| crystal | symmetry | case | functional | result | observed |
|---|---|---|---|---|---|
| Hf3SiO8 | Cmmm | (100)-oriented surface, 9.9 Å film | PBEsol | average nearest-neighbor distance 1.904 angstrom; slab thickness between the outermost nuclei 8.976 angstrom; smallest interatomic separation 1.725 angstrom | - |
| Ti2Ta2NbVC6 | Amm2 | neutral v_C (site 5 of 6), 24-atom cell, from the pure elements | r2SCAN | energy of formation 0.76 eV | - |
| β-trigermanium tetranitride | - | (0001)-oriented surface, 6.2 Å film | HSE06@PBE | computed lowest direct bandgap 2.110 eV | - |
| ordered Hf0.5Ti0.5O2 | Pmc21 | neutral V_Hf, 24-atom cell | LDA+U | total magnetic moment per cell 2 Bohr magnetons; maximum site-projected spin moment 0.685 Bohr magnetons | - |
| ordered Hf0.5Ti0.5N | P-6m2 | neutral B_i, 36-atom cell | PBEsol | density of states N(E) averaged over approximately EF ± 0.4 eV 0.308 states/eV per atom | - |
| monoclinic germanium monoarsenide | C2/m | nanosheet, 1 layer | LDA | IP 5.44 eV | - |
| ordered In0.25Ga0.75P | R3m | neutral V_P (site 1 of 4), 32-atom cell | SCAN | computed HOMO-LUMO energy gap ΔEHL 0.000 eV | - |
| TiTaGe2 | Amm2 | - | LDA | volume per atom 15.7 A^3/atom | - |
| ordered Li2Zn0.5Cd0.5Cl4 | F-43m | - | PBE | K0 30 GPa | - |
| Rb2PtS2 | Immm | Au_Pt, 14.3% Au | PBE0@PBE | computed HOMO-LUMO energy gap ΔEHL 1.677 eV; total magnetic moment per cell 0.999 Bohr magnetons; maximum site-projected spin moment 0.264 Bohr magnetons | - |
| RhCu2Ni | Pmm2 | - | r2SCAN | density of states N(E) averaged over approximately EF ± 0.4 eV 1.026 states/eV per atom | - |
| ordered In0.25Ga0.25Al0.5P | P-42m | - | PBE | length of lattice vector a 5.622 angstrom; lattice parameter c 5.600 angstrom | - |
| plumbous iodide | Cmce | nanosheet, 4 layers | rev-vdW-DF2 | IP 6.30 eV | - |
| Pt3Ni4 | C2/m | - | r2SCAN | computed VBM–CBM gap 0.00 eV | - |
| ordered W0.75Mo0.25Se2 | Pmm2 | - | r2SCAN+rVV10 | computed largest eigenvalue gap in the neighborhood of the Fermi level 1.018 eV; computed HOMO-LUMO energy gap ΔEHL 1.018 eV | - |
| L12 CoPd3 | - | - | r2SCAN+rVV10 | density of states N(E) averaged over approximately EF ± 0.2 eV 1.547 states/eV per atom; spin polarisation of the electronic states near the Fermi level -80.42 %; maximum site-projected spin moment 2.269 Bohr magnetons | CoPd3 (alloy, Fm-3m): ordered moment 2 μB (for Co, neutron diffuse scattering) |